First-principles data

MACE-MPA-0 (machine-learned potential) gives Ge2SiC (space group Cm) a V/N of 18 A^3/atom.
SevenNet-l3i5 (machine-learned potential) gives LaPt5 (space group P6/mmm, hexagonal) a V/N of 19 A^3/atom. In experiments on it, the volume is 18.42 Å³/atom (diffraction).
PET-OMAD-S (machine-learned potential) predicts that AuCu3-type YIn3 has a V/N of 24 A^3/atom. In the lab, YIn3 (Pm-3m) shows a volume of 24.33 Å³/atom (diffraction).
EAM (force field) gives Mg2Pb (space group P-3m1) a V/N of 25 A^3/atom. Experiment gives Mg2Pb (Fm-3m) a volume of 26.38 Å³/atom (293 K, diffraction).
PET-OMat-S (machine-learned potential) gives sulvanite Cu3VS4 (space group P-43m, cubic) a V/N of 20 A^3/atom. Experiment gives it a volume of 19.59 Å³/atom (diffraction).
PBE predicts that Si2GeO6 (space group C2, monoclinic) has a V/N of 14 A^3/atom.
MACE-MPA-0 (machine-learned potential) predicts that cementite-type Pd3P has a V/N of 15 A^3/atom. When Pd3P (Pnma) is measured, the volume is 14.35 Å³/atom (diffraction).
r2SCAN predicts that Mg2Zn2S3Se (space group Pmm2) has a V/N of 22 A^3/atom.
PET-MAD-S 1.6 (machine-learned potential) gives Ca2Sn (space group P63/mmc) a V/N of 30 A^3/atom.
LDA gives HfTiO4 (space group I-4m2) a V/N of 12 A^3/atom.
PBE gives TiC2O6 (space group C222, orthorhombic) a V/N of 12 A^3/atom.
PBEsol gives Hf2Zr3N5 (space group Immm, orthorhombic) a V/N of 12 A^3/atom.
PBEsol gives MnP-type PdGe a V/N of 16 A^3/atom. As measured, PdGe (Pnma) has a volume of 15.75 Å³/atom (diffraction).
PBE predicts that ScCuSi (space group P-62m) has a V/N of 16 A^3/atom.
PBE+D3(BJ) predicts that In2TeS (space group P3m1) has a V/N of 31 A^3/atom.
PBEsol predicts that FeCoNi2 (space group P4mm, tetragonal) has a V/N of 11 A^3/atom.